Calculations on CdInPS (space group R3m) with r2SCAN yield a volume of 25.6 Å³ per atom. Calculations on anti-CdI2-type CTa₂ with PET-MAD-S 1.6 (machine-learned potential) yield a volume of 13.8 Å³ per atom. Measurements on it find a volume of 13.77 Å³/atom (293 K, diffraction). With PBEsol, we obtain for Pd3Au3Ga2 (space group P-62m) a volume of 15.5 Å³ per atom. With SevenNet-l3i5 (machine-learned potential), we obtain for Cd₄As₅P₃ (space group P1) a volume of 27.3 Å³ per atom. Calculations on In₆Ga₄As₃P₅Sb₂ (space group Cm) with r2SCAN yield a volume of 26.0 Å³ per atom. With HSE06, we obtain for Fe₃RuAl₁₂ (space group Amm2) a volume of 15.6 Å³ per atom. With PET-OMAD-S (machine-learned potential), we obtain for MgZrPtPd (space group F-43m) a volume of 16.9 Å³ per atom. Calculations on K₂LiInAs₂ (space group Cmce) with HSE06 yield a volume of 26.9 Å³ per atom. As measured, it has a volume of 26.55 Å³/atom (diffraction). Calculations on Ag₂Co₂TeO₆ (space group C2/m) with PBEsol yield a volume of 13.5 Å³ per atom. With vdW-DF-cx, we obtain for LaYScAlO₆ (space group R3) a volume of 12.4 Å³ per atom. With r2SCAN, we obtain for Ti₃MoC₄ (space group R3̄m) a volume of 10.2 Å³ per atom. Calculations on Sr₄TaNb₃O₁₄ (space group Amm2) with PBEsol yield a volume of 13.9 Å³ per atom. With r²SCAN+rVV10, we obtain for IrNi3CuAl5 (space group P4mm) a volume of 12.2 Å³ per atom. Calculations on RbKLu₂P₂O (space group I4mm) with MACE-MPA-0 (machine-learned potential) yield a volume of 24.4 Å³ per atom. Calculations on Cd₂GeTe₄ (space group I4̄2m) with PBEsol yield a volume of 33.8 Å³ per atom. With r2SCAN, we obtain for ScPd₄ZnIn₂ (space group Immm) a volume of 16.7 Å³ per atom.